{"compound": "ordered Ga0.5Al0.5Te", "space_group": "P3m1", "system": "two-dimensional structure, thickness 1 layer", "method": "HSE06@PBE", "calculated band gap [eV]": 2.48}
{"compound": "Ag2S (silver(I) sulfide)", "space_group": "Cmcm", "system": "(0 1 0) facet, slab thickness = 3.5 Å", "method": "DFT (PBEsol)", "calculated band gap [eV]": 2.11, "observed": "bulk Ag2S (P21/c): band gap 1.14 eV"}
{"compound": "YSeH", "space_group": "P-6m2", "method": "HSE06@PBE", "calculated band gap [eV]": 2.30}
{"compound": "ordered Hg0.25Mg0.75S0.5Se0.5", "space_group": "P1", "method": "HSE06@PBE", "calculated band gap [eV]": 2.36}
{"compound": "antifluorite lithium selenide", "space_group": "Fm-3m", "method": "HSE06@PBE", "calculated band gap [eV]": 3.79}
{"compound": "α-gallia", "space_group": "R-3c", "system": "(0001) facet, slab thickness = 9.0 Å", "method": "HSE06@PBE", "calculated band gap [eV]": 4.63, "observed": "bulk Ga2O3 (α, corundum, R-3c): band gap 5.1 eV"}
{"compound": "Bi2Sb2Se3Te3", "space_group": "Cm", "method": "DFT (PBE)", "calculated band gap [eV]": 0.18}
{"compound": "ordered W0.5Mo0.5Si2", "space_group": "C2/m", "system": "(1 0 0) facet, slab thickness = 7.8 Å", "method": "AM05", "calculated band gap [eV]": 0.00}
{"compound": "MnS2 (manganese disulfide)", "space_group": "P-1", "system": "two-dimensional structure, 2 layers thick", "method": "r2SCAN meta-GGA", "calculated band gap [eV]": 0.59, "observed": "bulk MnS2 (Pa-3): band gap 2.0 eV (approximate value quoted from Zhou et al.)"}
{"compound": "ordered In0.5Al0.25Ga0.25N", "space_group": "Pm", "method": "GW (G₀W₀@PBE)", "calculated band gap [eV]": 1.86}
{"compound": "NaLiSrGeS4", "space_group": "I-4", "method": "r2SCAN0", "calculated band gap [eV]": 4.55}
{"compound": "β-platinum diiodide", "method": "HSE06@PBE", "calculated band gap [eV]": 1.82}
{"compound": "Au3CdPb", "space_group": "P3m1", "method": "revPBE", "calculated band gap [eV]": 0.00}
{"compound": "YCI", "space_group": "C2/m", "method": "DFT (PBEsol)", "calculated band gap [eV]": 0.00, "observed": "band gap 0 eV (a metal, no gap)"}
{"compound": "ordered InP0.5As0.5", "space_group": "R3m", "method": "HSE06 hybrid DFT", "calculated band gap [eV]": 0.77}
{"compound": "rhombohedral bismuth triselenide", "system": "two-dimensional structure, thickness 1 layer", "method": "r2SCAN meta-GGA", "calculated band gap [eV]": 1.27, "observed": "Bi2Se3 (tetradymite-type layered, R-3m): optical gap 0.63 eV (few layers, film, 3 layers, optical absorption)"}
{"compound": "NiW", "space_group": "P4/mmm", "system": "(1 1 0) facet, slab thickness = 5.6 Å", "method": "r2SCAN meta-GGA", "calculated band gap [eV]": 0.00}
{"compound": "ordered In0.25Ga0.75Sb", "space_group": "P-43m", "method": "LDA (VWN)", "calculated band gap [eV]": 0.00, "observed": "In0.25Ga0.75Sb (alloy, F-43m): band gap 0.5 eV (polycrystal, 300 K, electrical and optical)"}
{"compound": "NbWB2", "space_group": "Amm2", "system": "(0 1 0) facet, slab thickness = 9.6 Å", "method": "DFT (PBEsol)", "calculated band gap [eV]": 0.00}
{"compound": "GeSi2N4", "space_group": "P21/m", "method": "DFT (PBE)", "calculated band gap [eV]": 3.82}
{"compound": "CsPbICl2", "space_group": "P4/mmm", "method": "HSE06 hybrid DFT", "calculated band gap [eV]": 2.25}
{"compound": "FeSi-type PtAl", "method": "DFT (PBE)", "calculated band gap [eV]": 0.00, "observed": "band gap 0 eV (a metal, no gap)"}
{"compound": "Ga2SeS", "space_group": "P-3m1", "system": "sheet, 2 layers", "method": "PBE+D3", "calculated band gap [eV]": 1.86}
{"compound": "GaAl2Sb2As", "space_group": "Imm2", "system": "(100) surface, 6.4 Å film", "method": "HSE06@PBE", "calculated band gap [eV]": 0.77}
{"compound": "ZrSSe", "space_group": "P3m1", "system": "two-dimensional structure, 5 layers thick", "method": "PBE+D3(BJ)", "calculated band gap [eV]": 0.43, "observed": "ZrSSe (P-3m1): band gap 1.46 eV (single crystal, n-type, approximate)"}
{"compound": "Y4CdAs4S", "space_group": "R3m", "system": "(11-20) facet, slab thickness = 9.0 Å", "method": "DFT (PBE)", "calculated band gap [eV]": 1.14}
{"compound": "open-framework silicon (Si24)", "method": "PBE0@PBE", "calculated band gap [eV]": 1.68, "observed": "band gap 1.29 eV (powder, optical absorption edge)"}
{"compound": "MnNbO4", "space_group": "I-4m2", "method": "DFT (PBE)", "calculated band gap [eV]": 0.00}
{"compound": "ordered NiSe0.5Te0.5", "space_group": "R3m", "system": "two-dimensional structure, 2 layers thick", "method": "PBE+D3(BJ)", "calculated band gap [eV]": 0.00}
{"compound": "ordered In0.5Ga0.5Se", "space_group": "P63mc", "system": "two-dimensional structure, 3 layers thick", "method": "PBE+D3", "calculated band gap [eV]": 0.80}
{"compound": "LiCdO2", "space_group": "R-3m", "system": "(11-20) facet, slab thickness = 9.6 Å", "method": "vdW-DF-C09", "calculated band gap [eV]": 0.00}
{"compound": "ordered Ga0.75Al0.25Sb", "space_group": "Cm", "method": "DFT-LDA", "calculated band gap [eV]": 0.00}